Computed values

monoclinic Ni₂PtAu₉ (C2/m) / DFT-HSE06 (remark: doubtful) / spin polarization ratio near the Fermi energy: -7.66 % / maximum atom-resolved spin moment: 1.029 Bohr magnetons
triclinic MgCd₂S₂Se (P1) / PET-OMAD-S (machine-learned potential) / V/N: 19.9 Å3/atom
monoclinic ordered InTeBr₀.₅I₀.₅ (Cm) / r2SCAN+D4 / V/N: 38.3 Å3/atom
trigonal zinc telluride (ZnTe) (P3m1) / PET-OMat-S+D3(BJ) (machine-learned potential) / V/N: 28.2 Å3/atom [experiment: ZnTe (F-43m): volume 28.22 Å³/atom (diffraction)]